Calculated properties

## InTe (Fm3̄m, No. 225)
PBEsol results
a-axis length: 6.157 angstrom
measured: a = 6.177 Å (298 K)

## bixbyite In₂O₃
MS0 results
remark: doubtful: it includes the strain energy of another functional's geometry
formation energy from the elements: -1.74 eV atom⁻¹
measured: formation enthalpy = -907.1 kJ/mol (298 K)

## YHf₅N₆ (C2/m, No. 12), neutral V_N (site 1 of 2), 36-atom cell
HSE06 results
electronic DOS in a window of about ±0.4 eV centered on the Fermi energy: 0.252 states/eV per atom

## (101̄0) V₂ZnN surface (P6₃/mmc, No. 194), 12.4 Å film
r2SCAN results
average distance from each atom to its closest neighbor: 2.111 angstrom
vertical distance between the film's topmost and bottommost nuclei: 10.98 angstrom
separation of the closest pair of atoms: 1.926 angstrom

## Ge2Si5C (Cm)
r2SCAN results
formation energy from the elements: 0.29 eV atom⁻¹

## (111) Co₆BSn₂ surface (Fm3̄m, No. 225), 17.2 Å film
r²SCAN+rVV10 results
workfunction: 4.44 eV

## Ta₂VRu₅ (Pbam, No. 55), neutral Vac_V, 32-atom cell
r2SCAN results
electronic DOS in a window of about ±0.4 eV centered on the Fermi energy: 0.619 states/eV per atom

## CaAu2Al (Pnma), Zn substituting for Al, 1 in 8
HSE06 results
substitution energy E_sub: 0.42 eV

## CaCuF₆ (R3̄, No. 148), neutral V_Cu, 32-atom cell, from the pure elements
r²SCAN+D3(BJ) results
remark: doubtful: it includes the strain energy of another functional's geometry
formation energy E_f: 8.88 eV

## (112̄0) Nb₄C₂SiGe surface (P6̄m2, No. 187), 6.4 Å film
HISS results
remark: doubtful: it includes the strain energy of another functional's geometry
surface formation energy: 2.63 J/m²

## Cd₂Zn₃Hg₃S₆Se₂ (P1, No. 1)
PBEsol+D3 results
computed band gap Eg: 0.66 eV

## Ba₂Ge₂As₃P (C2, No. 5)
MACE-MPA-0 (machine-learned potential) results
Voigt–Reuss–Hill shear modulus: 14.14 GPa
Hill-averaged Young's modulus: 38.17 GPa
ω_max(Γ) of the simulation cell: 327.4 1/cm
enthalpy of mixing ΔH_mix from the I4̄2d end members BaGeP₂ and BaGeAs₂: 6.828 meV per atom
νH: 0.350
polycrystalline longitudinal elastic wave velocity vl: 3.519 km s⁻¹

## Rh₂NiZn₄ (I4/mmm, No. 139), Al_Zn, 1 in 16
HSE06 results
electronic DOS in a window of about ±0.4 eV centered on the Fermi energy: 0.151 states/eV per atom

## Al₆P₅Sb (C2, No. 5)
HSE06 results
electron effective mass m*: 0.29 m_e

## V₄NiGaC₂ (P6̄m2, No. 187), Sn_Ga, 1 in 4
PBEsol results
electronic DOS in a window of about ±0.4 eV centered on the Fermi energy: 0.640 states/eV per atom

## (100) Fr₄RbBr₅ surface (Immm, No. 71), 10.2 Å film
HSE06 results
computed band gap Eg: 4.57 eV

## Mg3Zn5O8 (R3m), neutral O vacancy (site 3 of 8), 48-atom cell
r²SCAN0 results
computed energy separation between the highest filled and lowest empty states: 1.663 eV

## VTe₂H (R3m, No. 160), isolated sheet, 3 layers
rVV10 results
valence band maximum below the vacuum level: 5.01 eV

## (101) La₅In₃ surface (I4/mcm, No. 140), 8.3 Å film
PET-MAD-S 1.6 (machine-learned potential) results
surface formation energy: 0.85 J/m²

## K2TiWN4 (I-4), neutral Cu interstitial, 40-atom cell
HSE06 results
computed maximum bandgap in the neighbourhood of the Fermi energy: 2.897 eV
computed energy separation between the highest filled and lowest empty states: 0.000 eV

## Ta4W3 (R-3m), Zr substituting for Ta (next to 4 Ta and 4 W), 1 in 16
r2SCAN results
a-axis length: 4.583 angstrom
lattice constant c: 19.68 angstrom
average distance from the impurity site to the 8 nearest atoms: 2.846 angstrom
volume change per atom: 0.755 %

## CdHg₆SeTe₂S₄ (Cm, No. 8)
r²SCAN+D3(BJ)-ATM+SOC results
remark: doubtful: it includes the strain energy of another functional's geometry
formation energy from the elements: -0.31 eV atom⁻¹

## (110) CrRu₅Al₄ surface (P4/mmm, No. 123), 8.4 Å film
GAM results
remark: doubtful
net magnetic moment μ: 0.19 μB/atom

## La₂RuAgC (P4/mmm, No. 123), Cd_Ag, 1 in 6
LDA results
electronic DOS in a window of about ±0.4 eV centered on the Fermi energy: 0.559 states/eV per atom

## Be₄CoAl (F4̄3m, No. 216)
HSE03 results
computed maximum bandgap in the neighbourhood of the Fermi energy: 0.541 eV
computed energy separation between the highest filled and lowest empty states: 0.541 eV

## Ti₃NbRu₃Co (Amm2, No. 38), Mn_Co, 1 in 4
N12 results
remark: doubtful: it includes the strain energy of another functional's geometry
substitution energy E_sub: -0.37 eV

## TiRuFeAl (F4̄3m, No. 216), Os_Ru, 1 in 8
PBEsol+DMFT results
largest paramagnetic-state d-shell local moment at long times: 0.673 μ_B
largest unscreened (instantaneous) d-shell local moment: 1.824 μ_B

## Mn₃Ir (Fm3̄m, No. 225)
MACE-MPA-0 (machine-learned potential) results
volume: 13.0 Å³ per atom

## RbMgAgTe₂, (100) thin film, about 9 Å thick, with Se for the outermost Te
PBEsol+D3 results
computed band gap Eg: 1.14 eV

## Y₂Pt₆Al, (001) thin film, about 12 Å thick (on the ordered crystal's own axes), with Pd for the outermost Pt
AM05 results
computed band gap Eg: 0.00 eV

## SrAsH (R3m, No. 160)
MGGAC results
computed maximum bandgap in the neighbourhood of the Fermi energy: 1.370 eV
computed energy separation between the highest filled and lowest empty states: 1.370 eV

## PdAu₄Ag₄ (I4/mmm, No. 139)
PET-MAD-S 1.6 (machine-learned potential) results
formation energy from the elements: -0.07 eV atom⁻¹